Simulation summary

With HSE06@PBE, we obtain for Na2Ba2H3F3 (space group P-4m2) (at p = 6 GPa) a theoretical VBM–CBM gap of 4.75 eV.
With r²SCAN, we obtain for ilmenite-type MnGeO3 (space group R-3) (at 5 GPa) a cell volume per atom of 10.2 Å³ per atom. In experiments on MnGeO3 (Pbca) at ambient pressure, the volume is 12.20 Å³/atom (diffraction).
With GGA-PBEsol, we obtain for the Fe-Co-Ni compound Fe2Co3Ni3 (space group P4mm) (biaxial ε∥ = +3%, (110) plane) a theoretical VBM–CBM gap of 0.00 eV.
With GGA-PBE, we obtain for SbFeO3 (space group R3m) (+1.5% uniaxial deformation along [0001], cell otherwise fixed) an electron effective mass m* of 3.34 mₑ.
Calculations on YTaSe2Te2 (space group P-6m2) with PBE+D3(BJ) yield a ρ of 7.216 g/cm³, a mean nearest-neighbour distance of 2.811 angstrom, a length of lattice vector a of 3.837 angstrom, a lattice parameter c of 12.33 angstrom and a mean bond length between the Ta site and its 6 nearest neighbours of 2.830 angstrom.
Calculations on magnesium cadmium zinc sulfide (MgCdZn2S4) (space group P3m1) with GGA-PBEsol yield a total (electronic + ionic) dielectric constant of 8.7.
With r²SCAN, we obtain for Mg2Pt (space group P6222) (+1% biaxial strain in the (10-10) plane) a theoretical VBM–CBM gap of 0.00 eV.
Calculations on hexagonal Ta5Si3 (space group P63/mcm) with revPBE yield an electronic density of states near the Fermi level (within about 0.4 eV) of 0.626 states/eV per atom.
With DFT-LDA, we obtain for manganese iron germanide (MnFeGe2) (space group P6/mmm) (biaxial ε∥ = +0.5%, (0001) plane) a lattice strain perpendicular to the (0001) planes of -0.262 %.
Calculations on scandium yttrium aluminum nitride (ScYAlN3) (space group P3m1) with GGA-PBEsol yield a lowest optical-branch frequency at the BZ center (negative for an imaginary mode) of 61.35 cm-1 and a mean clamped-ion dielectric constant of 6.543.
Calculations on MgZnAl4O8 (space group F-43m) (at 20 GPa) with GGA-PBE (remark: doubtful) yield a direction-averaged hole mass mh (harmonic mean) of 1.132 mₑ.
Calculations on 1T-TiSe2 (space group P-3m1) with optB88-vdW yield an electronic density of states near the Fermi level (within about 0.2 eV) of 0.280 states/eV per atom and an avg. Fermi velocity vF of 3.468 10⁵ m/s.
Calculations on zirconium molybdenum nitride (ZrMoN2) (space group P-6m2) with GGA-PBE (remark: doubtful: it includes the strain energy of another functional's geometry) yield an enthalpy of formation of -0.91 eV per atom.
Calculations on GaBSb2 (space group P3m1) with PET-OMAD-S (machine-learned potential) yield a cell volume per atom of 22.7 Å³ per atom.
With GGA-PBE, we obtain for Ge5SiC2 (space group R3m) (biaxial ε∥ = -1%, (0001) plane) an electronic density of states near the Fermi level (within about 0.2 eV) of 0.103 states/eV per atom, an E(ε) − E(0) of 2.117 meV per atom and a half-trace of the in-plane stress tensor (compression negative) of -1.831 GPa.
With GGA-PBEsol, we obtain for W2IrPt (space group Pmm2) an enthalpy of formation of -0.31 eV per atom.